Simulation summary

Crystal  Symmetry  Case  Functional  Remark  Result  lab value
L12 trinickel aluminide  -  -  WC  -  electronic DOS in a window of about ±0.4 eV centered on the Fermi energy 0.944 states/eV per atom; spin polarization ratio near the Fermi energy -28.08 %; maximum spin magnetic moment on a single atom 0.254 Bohr magnetons  ordered moment 0.075 μB (cubic Cu3Au type (L1_2), for Ni, magnetisation)
L12 FePd3  Pm-3m  substitutional Mo impurity at the Fe site, substitution level 1/8  r2SCAN+rVV10  -  electronic DOS in a window of about ±0.4 eV centered on the Fermi energy 0.701 states/eV per atom; spin polarization ratio near the Fermi energy -39.53 %; maximum spin magnetic moment on a single atom 3.638 Bohr magnetons  -
Zr2Al2Si2C5  R-3m  Ge substituting for C (4-fold site), 1 in 15  DFT (LDA)  -  electronic DOS in a window of about ±0.4 eV centered on the Fermi energy 0.199 states/eV per atom  -
ordered BaIn2.5Al1.5  C222  substitutional Sn impurity at the Al site (5-fold site), substitution level 1/9  DFT-HSE06  -  electronic DOS in a window of about ±0.4 eV centered on the Fermi energy 0.248 states/eV per atom  -
Pt2CuAl3 intermetallic  P-4m2  substitutional Pb impurity at the Pt site, substitution level 1/8  DFT-r2SCAN  -  electronic DOS in a window of about ±0.4 eV centered on the Fermi energy 0.398 states/eV per atom  -
B2 PdCu  Pm-3m  Na substituting for Cu, 1 in 16  DFT-r2SCAN  doubtful: the average over energy may be far from the value at the Fermi level itself, and can even change the other way  electronic DOS in a window of about ±0.4 eV centered on the Fermi energy 0.901 states/eV per atom  -
Sr4CuPd3  Pm  -  DFT-r2SCAN  -  electronic DOS in a window of about ±0.4 eV centered on the Fermi energy 0.558 states/eV per atom  -
MgIn2  C2/c  Li substituting for Mg, 1 in 8  DFT-HSE06  -  electronic DOS in a window of about ±0.4 eV centered on the Fermi energy 0.358 states/eV per atom  -
Ag1 Au1 Br4 Cu4 I4  Imm2  -  DFT-r2SCAN  -  electronic DOS in a window of about ±0.4 eV centered on the Fermi energy 0.802 states/eV per atom; energy relative to the composition-weighted average of AgCu2I2Br2 and AuCu2I2Br2 in their Cmm2 forms -0.004 meV atom⁻¹  -
S1 Se9 Sn3 Ti2  P1  neutral Sn vacancy (site 2 of 3), periodic cell with 30 atoms  DFT (LDA)  -  electronic DOS in a window of about ±0.4 eV centered on the Fermi energy 0.425 states/eV per atom  -
TiCo2 intermetallic  Pnma  -  DFT-PBEsol  -  electronic DOS in a window of about ±0.4 eV centered on the Fermi energy 0.991 states/eV per atom; spin polarization ratio near the Fermi energy -17.80 %; maximum spin magnetic moment on a single atom 0.503 Bohr magnetons  -
Ba3Sc2O7 (barium scandium oxide)  I4/mmm  -  SCAN+rVV10  -  electronic DOS in a window of about ±0.4 eV centered on the Fermi energy 0.947 states/eV per atom  -